DFT results

Compound & Symmetry & Theory & Result & expt. \\
\hline
SrGe$_{4}$O$_{9}$ & #5 & MACE-MPA-0 (machine-learned potential) & volume per atom 13.0 Å^3/atom & SrGe4O9 (P321): volume = 12.60 Å³/atom (293 K, diffraction) \\
NiCo$_{2}$Si$_{2}$ & #156 & OFR2 & density of states within about 0.2 eV of the Fermi energy 0.748 states/eV per atom & - \\